- Hg2Zn3Se3STe (Pm): revPBE0 (remark: doubtful: it includes the strain energy of another functional's geometry) Hg₂Zn₃Se₄Te–Hg₂Zn₃S₄Te mixing energy (R3m endmembers as reference) 2.605 meV/atom
- Fe2 Lu1 Si2(100) slab (I4/mmm, tetragonal), 7.7 Å thin film: DFT (PBEsol) average distance from each atom to its closest neighbor 2.362 Å, distance between the top and bottom atomic planes of the slab 6.144 Å, shortest interatomic distance d_min 2.219 Å
- Ca2 Ga4 In1 Pt3 (C222, orthorhombic), Ge substitutional on Ga (site 1 of 3), 1/12 substitution: r2SCAN+SOC DOS within ~0.4 eV of EF 0.428 states/eV per atom
- W3ReSSe7 (Pm): hybrid DFT (HSE06) largest local spin magnetic moment μ_spin 0.564 μ_B
- In1 Sn1 (I4₁/amd, tetragonal): DFT (PBEsol) ⟨vF⟩ 12.27 10⁵ m/s
- Ag3 Sr7 (P6₃mc, hexagonal): HSE12s DOS within ~0.4 eV of EF 0.773 states/eV per atom
- Zr4RuRh (P4/mmm), (101) surface, 6.2 Å film: r2SCAN+SOC workfunction 2.9 eV
- Ni1 Si3 Zr2 (Fmmm, orthorhombic), neutral Si vacancy (site 2 of 2), 24-atom supercell, elemental reference states: DFT (PBEsol) defect formation enthalpy ΔHf 2.1 eV
- OsCl4 (Cmmm), Sb substituting for Os, 1 in 6: r2SCAN+D3(BJ) (remark: doubtful) net μ_spin per cell 3 μ_B
- SmRh2 (Fd-3m): DFT (r2SCAN) DOS within ~0.4 eV of EF 1.972 states/eV per atom, electron spin polarization in an energy window around EF 72.30 %, largest local spin magnetic moment μ_spin 5.522 μ_B
- Ba9In4N (P-1), Bi substituting for In, 1 in 8: r2SCAN+D4 DOS within ~0.4 eV of EF 0.877 states/eV per atom
- Au1 Ca2 Ge4 Ir3 (P4̄m2, tetragonal), neutral Ca vacancy, 40-atom supercell, elemental reference states: DFT (PBEsol) defect formation enthalpy ΔHf 3.5 eV
- Ag1 Al4 Co4 Cu3 Ni4 (Immm, orthorhombic): MACE-MPA-0 (machine-learned potential) Hill shear modulus 65.64 GPa, Young's modulus (Voigt–Reuss–Hill average) 173.3 GPa, frequency of the highest optical mode at Γ in the computed cell 299.0 1/cm, AlCoNiCu–AlCoNiAg mixing energy (Pmmm endmembers as reference) 4.251 meV/atom, VRH Poisson's ratio 0.321, polycrystalline longitudinal sound velocity 5.725 km s⁻¹
- Cl6 Cs2 K1 Rh1(110) slab (Fm3̄m, cubic), 14.9 Å thin film: HISS+SOC computed minimum direct energy gap 3.967 eV
- Al7 Ti1 (P2/m, monoclinic), Ta substitutional on Ti, 1/4 substitution: SCAN+rVV10 DOS within ~0.4 eV of EF 0.441 states/eV per atom
- Hf3 Se6 Te2 Ti1 (P2/m, monoclinic), neutral Se vacancy (next to 2 Hf and 1 Ti), supercell size: 24 atoms: r2SCAN+D3(BJ) average nearest-neighbor outward relaxation at the defect site 0.310 Å, maximum displacement of a host atom from its unrelaxed position 0.381 Å
- Au2 Gd1 Si2(100) slab (I4/mmm, tetragonal), 4.2 Å thin film: hybrid DFT (HSE06) DOS within ~0.2 eV of EF 0.210 states/eV per atom, electron spin polarization in an energy window around EF 1.72 %, largest local spin magnetic moment μ_spin 7.125 μ_B
- Al5 Pt1 Ti1 (P4/mmm, tetragonal): DFT (r2SCAN) volume 16 Å³ per atom
- Ge1 Mo1 Si3 W1(010) slab (Cmcm, orthorhombic), 4.0 Å thin film: DFT (PBEsol) surface energy σ 2.3 J/m2
- chalcopyrite copper aluminium disulphide: HISS computed largest gap near EF 3.686 eV, computed energy of the lowest unoccupied state relative to the highest occupied state 3.686 eV [measured: band gap = 3.5 eV (optical absorption and thermoreflectance)]
- V3FeMn2Ge2N2 (Fmm2): DFT (PBEsol) (remark: doubtful) magnetization M 0.2 Bohr magnetons per atom
- B1 Pd1 Pt2(100) slab (Cmcm, orthorhombic), 5.1 Å thin film: hybrid DFT (HSE06) (remark: doubtful: it includes the strain energy of another functional's geometry) surface energy σ 1.6 J/m2
- Co1 Fe1 Hf1 Si2 (I4̄m2, tetragonal): optPBE-vdW DOS within ~0.4 eV of EF 0.544 states/eV per atom
- MgZrPdZn (F-43m), (110) surface, 9.2 Å film: HISS workfunction 4.0 eV
- L12 Ni₃In, Ru substitutional on In, Ru doping level: 25%: hybrid DFT (HSE06) DOS within ~0.4 eV of EF 0.264 states/eV per atom, electron spin polarization in an energy window around EF -8.81 %, net μ_spin per cell 10.09 μ_B, largest local spin magnetic moment μ_spin 2.178 μ_B
- niobium diarsenide (NbAs₂) (C2/m, monoclinic), (100) surface, 12.2 Å thin film: PET-OMat-S (machine-learned potential) surface energy σ 1.1 J/m2
- low quartz (silicon(IV) oxide), Au substitutional on Si, Au doping level: 8.33%: HSEsol computed largest gap near EF 2.805 eV, computed energy of the lowest unoccupied state relative to the highest occupied state 1.081 eV, net μ_spin per cell 1 μ_B, largest local spin magnetic moment μ_spin 0.291 μ_B [measured: undoped SiO2 (quartz, P3121): band gap = 9.0 eV (approximate)]
- Br2 S2 Zr1, neutral Zr vacancy in a sheet, supercell size: 30 atoms: DFT (r2SCAN) IP 6.3 eV
- O8 Pb1 Sr1 Zr3 (Cm, monoclinic): DFT-LDA computed band gap Eg 3.3 eV
- Al3 Cu12 Ti1 (Fmm2, orthorhombic): DFT (PBEsol) DOS within ~0.4 eV of EF 0.312 states/eV per atom, TiCu₃–AlCu₃ mixing energy (Pmmn endmembers as reference) 8.210 meV/atom
- Rb2OsF6 (Fm-3m), (110) surface, 12.2 Å film: hybrid DFT (HSE06) computed band gap Eg 1.9 eV
- C3 Hf2 V1(001) slab (I4/mmm, tetragonal), 13.3 Å thin film: r2SCAN+SOC computed band gap Eg 0.0 eV